ScNb2Mn3 (P4/mmm) by DFT (PBEsol) => density of states within about 0.2 eV of the Fermi level 0.911 states/eV per atom, spin polarisation near the Fermi level -47.41 %, shear modulus (Hill average) 69.21 GPa, Young's modulus (Hill average) 183.5 GPa, elastic constant C11 337.1 GPa, elastic constant C12 112.5 GPa
In2GaAsP2 (Cm) by TASK => density of states within about 0.2 eV of the Fermi level 0.179 states/eV per atom
FeC2N2S2 (C2/m, monoclinic), +0.75% uniaxial strain along [100] by DFT-LDA (remark: not the ground state) => density of states within about 0.2 eV of the Fermi level 0.637 states/eV per atom, spin polarisation near the Fermi level -78.91 %, largest spin moment on one atom 3.347 μB [measured: unstrained FeC2N2S2 (C2/m): ordered moment = 4.95 μB (for Fe, 10 K, neutron powder diffraction)]
Ir3V (Pm-3m, cubic) by DFT (PBEsol) => density of states within about 0.2 eV of the Fermi level 0.563 states/eV per atom, mean Fermi velocity 4.709 10⁵ m/s, Drude plasma energy (mean over directions) 5.555 eV, resistivity times mean free path, ρλ (mean over directions) 10.37 10⁻¹⁶ Ω m², energy relative to the P63/mmc structure 24.58 meV/atom